With M06-SX, we obtain for LiZrRhSn in F4̄3m, No. 216 a calculated smallest direct gap of 2.513 eV.
Calculations on Pb3Cd2Se5 in R-3m with SevenNet-0 (machine-learned potential) yield a lowest optical phonon at the zone centre (negative if imaginary) of 21.61 cm⁻¹.
Calculations on Sn₃HgZn₃S₇ in R3m, No. 160 with PET-OMat-S (machine-learned potential) yield a volume of 26.6 Å³ per atom.
Calculations on Sn₆SSe₄Te in P3m1, No. 156 with HSE06 (remark: doubtful: it includes the strain energy of another functional's geometry) yield a formation energy of -0.36 eV per atom.
Calculations on Sr₂Ni₂As₂N in C2/m, No. 12 with r2SCAN-L (remark: doubtful: it includes the strain energy of another functional's geometry) yield a formation energy of -0.74 eV per atom.
Calculations on SrCuBi in P-6m2 with r²SCAN yield a density of states within about 0.2 eV of the Fermi level of 0.220 states/eV per atom, a mean Fermi velocity of 3.719 10⁵ m/s, a shear modulus (Hill average) of 28.40 GPa, a Young's modulus (Hill average) of 70.82 GPa, an elastic constant C11 of 106.9 GPa and an elastic constant C12 of 40.57 GPa.
Calculations on CoPt₂Cu₃ in Pmmm, No. 47 with EAM (force field) yield a bulk modulus of 164 GPa.
With HSE06, we obtain for ZrPtAl in P-62m (-2% uniaxial strain along [1-100]) (remark: doubtful: the average over energy may be far from the value at the Fermi level itself, and can even change the other way) a density of states within about 0.2 eV of the Fermi level of 0.534 states/eV per atom.
Calculations on Mg4STe3 in P3m1 with PET-OMat-S (machine-learned potential) yield a volume of 31.4 Å³ per atom.
Calculations on SrYMg₄Co₂ in Amm2, No. 38 with HSE06 (remark: doubtful: a missing or small moment may come from starting with too little spin, or none) yield a formation energy of 0.25 eV per atom.
Calculations on Ti2Nb2Cr6CoNi in P2/m with r²SCAN yield a mean distance from the Ti site to its 16 nearest neighbours of 2.848 Å.
Calculations on CaPtGa₆ in P4/mmm, No. 123 with LDA yield a density of states within about 0.2 eV of the Fermi level of 0.316 states/eV per atom.
Calculations on La₄Zn₂Ga in R3̄m, No. 166 with PBEsol yield a density of states within about 0.2 eV of the Fermi level of 1.062 states/eV per atom, a shear modulus (Hill average) of 13.83 GPa, a Young's modulus (Hill average) of 37.44 GPa, an elastic constant C11 of 64.59 GPa, an elastic constant C12 of 43.40 GPa and an elastic constant C13 of 20.43 GPa.
With PBEsol, we obtain for RbIBr in Cm, No. 8 (at the lattice parameters of CsIBr) (remark: doubtful) a hole mass (harmonic mean over directions) of 0.357 m_e.
Calculations on Sc4IrAg2Zn in R-3m (at 4 GPa) with r²SCAN yield a density of states within about 0.2 eV of the Fermi level of 0.623 states/eV per atom.
With rVV10, we obtain for C₈H₁₀ in Pbca, No. 61 (under biaxial strain of -4.5% in the (100) plane) a lowest optical phonon at the zone centre (negative if imaginary) of 21.48 cm⁻¹.
With PET-OMAD-S (machine-learned potential), we obtain for CdMgZn₃O₅ in P1, No. 1 (+2.4% uniaxial strain parallel to [010]) an energy relative to the unstrained cell of 2.116 meV/atom and a uniaxial stress, positive in tension of 2.373 GPa.
Calculations on Ti₃PbO in Pm3̄m, No. 221 with r²SCAN yield a formation energy of -1.13 eV per atom.
In experiments on unstrained MoP (P-6m2), the highest zone-centre phonon is 409 cm⁻¹ (single crystal, Raman at room temperature). With r²SCAN, we obtain for MoP in P6₃/mmc, No. 194 (under biaxial strain of +2% in the (0001) plane) (remark: without LO-TO splitting) a highest zone-center phonon frequency of 443 cm⁻¹.
Calculations on Sn₃S in Pmm2, No. 25 (under biaxial strain of +1% in the (001) plane) with PBEsol yield an energy relative to the unstrained cell of 1.586 meV/atom and a mean in-plane stress, positive in tension of 0.943 GPa.
With PET-MAD-S 1.6 (machine-learned potential), we obtain for Ru₂Ni₃Al₃Si₂ in Amm2, No. 38 (under biaxial strain of +3% in the (001) plane) an energy relative to the unstrained cell of 22.29 meV/atom and a mean in-plane stress, positive in tension of 9.283 GPa.
Calculations on Pd₆CuAuIn₂ in P1̄, No. 2 (under biaxial strain of +1.6% in the (001) plane) with HSEsol+SOC yield a density of states within about 0.4 eV of the Fermi level of 0.291 states/eV per atom.
With PET-OMat-S (machine-learned potential), we obtain for Mn4VFeTi2N2 in I4/mmm a volume of 11.0 Å³ per atom.
With PBEsol, we obtain for IrNi5 in P-62m (remark: doubtful) a magnetocrystalline anisotropy (positive for an easy axis) of 0.392 meV/atom, a magnetocrystalline anisotropy per volume (positive for an easy axis) of 5.647 MJ/m³ and an orbital moment of the most magnetic element of -0.006 μB.
Calculations on Ni₂B in I4/mcm, No. 140 (+1% uniaxial strain parallel to [001]) with WC yield a density of states within about 0.2 eV of the Fermi level of 0.599 states/eV per atom.
Calculations on Nb5CN4 in R-3m with vdW-DF3-opt2 yield a calculated band gap of 0.00 eV.
With HSEsol, we obtain for ZnGeO₃ in R32, No. 155 a volume of 9.5 Å³ per atom.
Calculations on Li₄Ag₃ in I4/mmm, No. 139 with r²SCAN yield a density of 5.313 g/cm³, a mean distance to the nearest neighbour of 2.708 Å, a lattice constant a of 3.182 Å, a lattice constant c of 21.69 Å and a mean distance from the Li site to its first shell of neighbours of 2.843 Å.
Calculations on GeSiO₄ in F4̄3m, No. 216 with LDA (remark: doubtful: it includes the strain energy of another functional's geometry) yield a formation energy of -2.45 eV per atom.
Calculations on C₉H₇N₃ in P1̄, No. 2 with r2SCAN+D3(BJ) yield a formation energy of 0.07 eV per atom.
With r²SCAN, we obtain for MnP-type MoAs in Pnma (-2% biaxial strain in the (001) plane) a density of states within about 0.2 eV of the Fermi level of 0.522 states/eV per atom, an energy relative to the unstrained cell of 10.51 meV/atom and a mean in-plane stress, positive in tension of -5.486 GPa.
With LDA, we obtain for TiCoGa₂ in Cmcm, No. 63 a density of states within about 0.2 eV of the Fermi level of 0.566 states/eV per atom.